Calculated properties

formula & space group & experiment & theory & remark & result \\
\hline
Be & P63/mmc & - & PET-MAD, harmonic, on a structure that the potential relaxed and DFT didn't & without LO-TO splitting & highest Γ-point phonon frequency 658 cm-1 \\
rhombohedral B$_6$P & #166 & Debye temperature 1160 K (boron carbide type, from elastic constants, sound velocities) & vdW-DF2 & - & longitudinal velocity of sound 13.2 km s⁻¹; transverse sound speed c$_T$ 8.70 km s⁻¹; θ$_D$ 1366 K \\
perovskite TbMnO$_3$ & - & highest zone-centre phonon 644.4 cm⁻¹ (orthorhombic perovskite, single crystal, 300 K, far-infrared reflectivity) & HSE06+D3 & without LO-TO splitting & highest Γ-point phonon frequency 694 cm-1 \\
InBr3 & C2/m & a = 6.646, b = 11.641, c = 6.633 Å (diffraction, on the paper's own axes) & AM05 & it relaxed far from the starting structure & a-axis lattice constant 6.854 Å; lattice parameter b 11.871 Å; c 10.478 Å; ∠(a, c) 101.46 deg \\
spherocobaltite (CoCO$_3$) & - & - & revTPSS & - & second-order elastic constant C$_{33}$ 149 GPa; second-order elastic constant C$_{44}$ 53.1 GPa; second-order elastic constant C$_{66}$ 71.1 GPa \\
Cs2AgInCl6 double perovskite & Fm-3m & - & HSE06+D3 & - & formation energy per atom -1.66 eV/atom \\
MnTiO$_3$-I & - & - & revPBE & the highest of several in any direction & Γ-point LO phonon wavenumber 657 cm-1 \\
orthorhombic SrHfO$_3$ & #62 & formation enthalpy -1784 kJ/mol (298 K, Kubaschewski's thermochemical tables) & r2SCAN0 & - & formation energy per atom -3.69 eV/atom \\
C14 TiCr$_2$ & #194 & - & HSE & - & spin magnetic moment of Ti 1.23 μ_B; spin magnetic moment of Cr 3.37 μ_B \\
orthorhombic Th$_2$S$_3$ & #62 & volume 23.61 Å³/atom (diffraction) & BEEF-vdW & - & volume per atom 23.6 Å³ per atom \\
monoclinic KPb$_2$Cl$_5$ & #14 & - & BEEF-vdW & - & second-order elastic constant C$_{33}$ 34.4 GPa; second-order elastic constant C$_{44}$ 10.3 GPa; second-order elastic constant C$_{66}$ 11.0 GPa \\
monoclinic As$_2$Te$_3$ & - & a = 14.4 Å (300 K, on the paper's own axes) & optB88-vdW & - & a-axis lattice constant 14.569 Å; lattice parameter b 4.096 Å; c 10.061 Å; ∠(a, c) 96.03 deg \\